| Formula | Symmetry | System | Method | Remark | Result | experimental value |
|---|---|---|---|---|---|---|
| RbNaH$_{2}$O$_{2}$ | Pm | $\mathrm{N_{O}}$ center (5-fold site), under +1% of biaxial strain in the (001) plane (on the ordered crystal's own axes), 1 in 12 | PBE | - | substitution energy 4.82 eV | - |
| LiMg7 | P-6m2 | neutral Mg-on-Li antisite, under +0.5% of biaxial strain in the (0001) plane, 48-atom cell, Li-rich | PBE+D3(BJ) | doubtful: it includes the strain energy of another functional's geometry | energy of formation 0.07 eV | - |
| In2CO | P3m1 | (11-20) surface, 5.5 Å film | PBE | - | surface energy 0.94 J/m^2 | - |
| ZrPtSe4 | P2/m | sheet, 2 layers | PBE+D3(BJ) | doubtful: the cells may differ in a second way, such as a distortion that only some of them made, so their differences needn't come from the stated change | EA 4.78 eV | - |
| Ga$_{3}$As$_{2}$Sb | P3m1 | $\mathrm{S_{Sb}}$ center, 1 in 4 | PBEsol | doubtful | substitution energy -0.54 eV | - |
| otavite (CdCO3) | R-3c | - | PBEsol+D3(BJ) | - | mean atomic volume 11.3 A^3/atom | volume 11.39 Å³/atom (diffraction) |
| CeCu2SiGe | I4mm | (100) surface, 4.1 Å film | PBE | - | average distance from each atom to its closest neighbor 2.504 Å; smallest interatomic separation 2.345 Å | - |
| GaAl5Sb6 | Cm | neutral Sb vacancy (site 6 of 6), 36-atom cell, from the pure elements | PBE | doubtful: it includes the strain energy of another functional's geometry | energy of formation 2.95 eV | - |
| GeAsSe | - | $\mathrm{Ga_{Ge}}$ center (site 1 of 2) in a sheet, 25% Ga | r2SCAN | - | net spin magnetization integrated over the cell 1 μB; largest local spin magnetic moment μ$_{spin}$ 0.109 μB | - |
| skippenite (Bi2Se2Te) | R-3m | - | r2SCAN+D3(BJ) | - | mean atomic volume 30.8 A^3/atom | volume 29.43 Å³/atom (diffraction) |
| InAl$_{2}$Sb$_{3}$ | Imm2 | - | r2SCAN | - | mean atomic volume 31.3 A^3/atom | - |
| HfSiC2 | R3m | - | r2SCAN | - | cell parameter a 3.299 Å; unit cell dimension c 16.68 Å; density ρ 7.309 g cm⁻³; average distance from each atom to its closest neighbor 1.965 Å; smallest interatomic separation 1.886 Å | - |